Calculated properties

compound & space group & case & theory & result & observed \\
\hline
Ta2Nb2Ru & I4/mmm & Ti substituting for Ta, 1 in 10 & r²SCAN & a-axis length 3.207 Å; unit cell dimension c 16.43 Å; doped-site bond distance d_avg, averaged over the 14 nearest neighbours 2.977 Å; ΔV_atom/V_atom -0.445 % & - \\
Si6C5Ge & C222 & B substituting for C (B_C) (site 3 of 3), site fraction 1/20 & r²SCAN & a-axis length 4.552 Å; unit-cell edge length b 13.75 Å; unit cell dimension c 4.551 Å; doped-site bond distance d_avg, averaged over the 4 nearest neighbours 1.999 Å; ΔV_atom/V_atom 0.615 % & - \\
B2 PdAl & Pm-3m & - & r²SCAN & a-axis length 3.052 Å & a = 3.036 Å (β) \\
NbRh4Al5 & P4/mmm & Ta substituting for Nb, 1 in 4 & r²SCAN & a-axis length 2.957 Å; unit cell dimension c 15.88 Å; doped-site bond distance d_avg, averaged over the 12 nearest neighbours 2.890 Å; ΔV_atom/V_atom -0.041 % & - \\
TaIr & Pmma & W substituting for Ir (W_Ir) (site 1 of 2), 8.33% W substitution & r²SCAN & a-axis length 13.74 Å; unit-cell edge length b 2.917 Å; unit cell dimension c 4.793 Å; doped-site bond distance d_avg, averaged over the 12 nearest neighbours 2.870 Å; ΔV_atom/V_atom 0.970 % & - \\
HgCd4STe4 & I-4 & - & r²SCAN & a-axis length 10.15 Å; unit cell dimension c 6.424 Å; crystal density 5.987 g/cm³; average nearest-neighbor distance ⟨dNN⟩ 2.703 Å; mean bond length at the Cd site for 4-fold coordination 2.772 Å & - \\
BaMgAgGe2 & I-4m2 & Sn substituting for Ge (Sn_Ge), site fraction 1/10 & r²SCAN & a-axis length 4.609 Å; unit cell dimension c 11.33 Å; doped-site bond distance d_avg, averaged over the 5 nearest neighbours 2.840 Å; ΔV_atom/V_atom 1.863 % & - \\
K2BaThS4 & P2/m & La substituting for Th (La_Th), site fraction 1/4 & r²SCAN & a-axis length 7.716 Å; unit-cell edge length b 4.342 Å; unit cell dimension c 7.759 Å; doped-site bond distance d_avg, averaged over the 6 nearest neighbours 2.950 Å; ΔV_atom/V_atom 0.589 % & - \\
Zr3S2Te4 & P3m1 & Bi substituting for Zr (Bi_Zr) (site 2 of 3), site fraction 1/12 & r2SCAN+D3(BJ) & a-axis length 3.905 Å; unit cell dimension c 19.52 Å; doped-site bond distance d_avg, averaged over the 6 nearest neighbours 3.030 Å; ΔV_atom/V_atom 1.901 % & - \\
D022 titanium trialuminide & - & Li substituting for Al (Li_Al) (site 1 of 2), site fraction 1/27 & r²SCAN & a-axis length 3.835 Å; unit cell dimension c 8.530 Å; doped-site bond distance d_avg, averaged over the 12 nearest neighbours 2.818 Å; ΔV_atom/V_atom 0.220 % & - \\
Cs2PoI6 & Fm-3m & Bi substituting for Po, 1 in 4 & r²SCAN & a-axis length 11.98 Å; doped-site bond distance d_avg, averaged over the 6 nearest neighbours 3.051 Å; ΔV_atom/V_atom -0.475 % & - \\
Y2NbIr4Si3 & P-4m2 & Al substituting for Si (Al_Si) (5-fold site), site fraction 1/12 & r²SCAN & a-axis length 4.098 Å; unit cell dimension c 10.36 Å; doped-site bond distance d_avg, averaged over the 5 nearest neighbours 2.477 Å; ΔV_atom/V_atom 0.551 % & - \\
PtPd3Al3Ge & R3 & Li substituting for Pd (Li_Pd), site fraction 1/12 & r²SCAN & a-axis length 6.944 Å; unit cell dimension c 8.393 Å; doped-site bond distance d_avg, averaged over the 13 nearest neighbours 2.792 Å; ΔV_atom/V_atom 0.077 % & - \\
Mg4Pb4S7Se & C2/m & - & r²SCAN & a-axis length 26.64 Å; unit-cell edge length b 3.949 Å; unit cell dimension c 6.845 Å & - \\
Mo3Te4 & R-3 & Ti substituting for Mo (Ti_Mo), site fraction 1/12 & r²SCAN & a-axis length 10.40 Å; unit cell dimension c 11.90 Å; doped-site bond distance d_avg, averaged over the 9 nearest neighbours 2.879 Å; ΔV_atom/V_atom 0.058 % & - \\
Ga5Al3N7P & Cm & - & r²SCAN & a-axis length 11.97 Å; unit-cell edge length b 3.233 Å; unit cell dimension c 11.20 Å & - \\
3R-silver indium oxide & - & Cd substituting for In (Cd_In), site fraction 1/7 & r²SCAN & a-axis length 3.296 Å; unit cell dimension c 18.88 Å; doped-site bond distance d_avg, averaged over the 6 nearest neighbours 2.294 Å; ΔV_atom/V_atom 0.333 % & - \\
chalcopyrite silver indium ditelluride & - & Pt substituting for Ag (Pt_Ag), site fraction 1/8 & r²SCAN & a-axis length 6.452 Å; unit cell dimension c 12.96 Å; doped-site bond distance d_avg, averaged over the 4 nearest neighbours 2.629 Å; ΔV_atom/V_atom -1.164 % & - \\
Y3Ag2Al & P4/mmm & Zn substituting for Ag (Zn_Ag), site fraction 1/8 & r²SCAN & a-axis length 3.602 Å; unit cell dimension c 10.94 Å; doped-site bond distance d_avg, averaged over the 8 nearest neighbours 3.112 Å; ΔV_atom/V_atom -0.334 % & - \\
Y2Pt6Al & - & (001)-oriented slab, film thickness ~12 Å, plane indexed on the ordered lattice & GGA-PBEsol & a-axis length 5.543 Å; unit-cell edge length b 9.517 Å; average nearest-neighbor distance ⟨dNN⟩ 2.559 Å; z_max − z_min of the atomic positions 9.629 Å & - \\
AuCuSn2 & R-3 & Fe substituting for Cu (Fe_Cu) (next to 1 Au, 1 Cu and 6 Sn), site fraction 1/6 & r²SCAN & a-axis length 7.364 Å; unit cell dimension c 15.95 Å; doped-site bond distance d_avg, averaged over the 8 nearest neighbours 2.697 Å; ΔV_atom/V_atom 0.020 % & - \\
orthorhombic tungsten hemicarbide & - & - & r²SCAN & a-axis length 4.721 Å; unit-cell edge length b 6.077 Å; unit cell dimension c 5.203 Å & a = 4.719, b = 6.017, c = 5.181 Å (single crystal, single-crystal X-ray diffraction, on the paper's own axes) \\
YFe2GeP & I4mm & S substituting for P (S_P), site fraction 1/5 & r²SCAN & a-axis length 3.889 Å; unit cell dimension c 9.701 Å; doped-site bond distance d_avg, averaged over the 4 nearest neighbours 2.148 Å; ΔV_atom/V_atom -0.100 % & - \\
NaAlI4 & I-4 & - & HSE & a-axis length 7.202 Å; unit cell dimension c 11.46 Å & - \\